| Formula | Symmetry | Case | measured | Method | Remark | Highest-frequency Γ mode without LO–TO splitting [1/cm] |
|---|---|---|---|---|---|---|
| Ga4Al2PSb5 | No. 156 | - | - | PET-OMat-S (machine-learned potential) | without LO-TO splitting | 336 |
| Ta2Sn intermetallic | No. 139 | - | - | PBEsol | without LO-TO splitting | 197 |
| SnO2 | Ama2 | - | SnO2 (rutile, P42/mnm): highest zone-centre phonon = 779.5 cm⁻¹ (powder, 80 K, Raman spectroscopy) | PBEsol | without LO-TO splitting | 806 |
| thallium bismuth telluride | No. 160 | - | - | HSE06 | without LO-TO splitting | 121 |
| Pt3Au2 intermetallic | No. 166 | under +1.5% shear between [11-20] and [0001] | - | MACE-MPA-0 (machine-learned potential) | without LO-TO splitting | 152 |
| Pd2CuSn4 intermetallic | No. 166 | - | - | PBEsol | without LO-TO splitting | 223 |
| strontium calcium arsenide (Sr3Ca5As4) | No. 5 | under +3.38% shear between [010] and [001] | - | r2SCAN | without LO-TO splitting | 226 |
| Zr2MoAu intermetallic | No. 225 | +1% (001) biaxial strain | - | PET-OMat-S (machine-learned potential) | without LO-TO splitting | 193 |
| ZrPtZn intermetallic | No. 189 | - | - | PBEsol | without LO-TO splitting | 216 |
| tantalum chromium carbide (TaCrC) | No. 156 | -0.75% (11-20) biaxial strain | - | PET-OMat-S (machine-learned potential) | without LO-TO splitting | 665 |
| V3TiRh2 intermetallic | No. 99 | - | - | PBEsol | without LO-TO splitting | 324 |
| niobium disilicide | No. 63 | -1.2% (001) biaxial strain | - | r2SCAN | without LO-TO splitting | 457 |
| Zr2MoPd intermetallic | No. 123 | - | - | r2SCAN | without LO-TO splitting | 233 |
| Pt2AuZn3 intermetallic | No. 123 | pressure: 1.5 GPa | - | MACE-MPA-0 (machine-learned potential) | without LO-TO splitting | 185 |
| Mg2Zr2Al intermetallic | No. 139 | - | - | r2SCAN | without LO-TO splitting | 315 |
| Al3AsSb2 | No. 186 | - | - | PET-OMat-S (machine-learned potential) | without LO-TO splitting | 353 |
| Ni7Ag intermetallic | No. 225 | cell parameters taken from Pd7Ag | - | PBEsol | without LO-TO splitting | 161 |
| Zr3S2Se4 | No. 164 | - | - | r2SCAN+rVV10 | without LO-TO splitting | 328 |
| Na2YInO4 | P2/m | on the lattice of Na2YBiO4 | - | PBEsol | without LO-TO splitting | 468 |
| NbNiCuAl intermetallic | No. 216 | cell parameters taken from ZrNiCuAl | - | MACE-MPA-0 (machine-learned potential) | without LO-TO splitting | 243 |
| CdInAlSe3Te | No. 1 | +2.4% strain applied along the [100] axis | - | PBEsol | without LO-TO splitting | 351 |
| TiNb3 intermetallic | No. 225 | - | - | MACE-MPA-0 (machine-learned potential) | without LO-TO splitting | 210 |
| LiInSSe | No. 24 | +3% strain applied along the [100] axis | - | r2SCAN | without LO-TO splitting | 344 |
| BaAuPb3 intermetallic | No. 107 | cell parameters taken from BaAuIn3 | - | PBEsol | without LO-TO splitting | 162 |
| Cd3STe2 | Imm2 | -2% biaxial strain in the (001) plane | - | Stillinger-Weber (force field) | without LO-TO splitting | 354 |
| strontium titanium zirconium oxide (Sr3Ti2ZrO9) | No. 164 | - | - | r2SCAN | without LO-TO splitting | 853 |
| rubidium gold bromide (Rb3AuBr2) | No. 71 | - | - | PET-OMAD-S (machine-learned potential) | without LO-TO splitting | 85 |
| Sr6SiGeO2 | Imm2 | at 1 GPa | - | r2SCAN | without LO-TO splitting | 362 |
| Mg3Te2Cl2 | No. 199 | - | - | r2SCAN | without LO-TO splitting | 338 |
| sodium barium arsenide (Na4BaAs2) | No. 166 | - | - | SG4 | without LO-TO splitting | 214 |
| tantalum zirconium molybdenum sulfide (TaZrMoS6) | No. 156 | - | - | r2SCAN+D3(BJ) | without LO-TO splitting | 433 |
| ZnHg3S3Se | No. 160 | - | - | PET-OMAD-S (machine-learned potential) | without LO-TO splitting | 307 |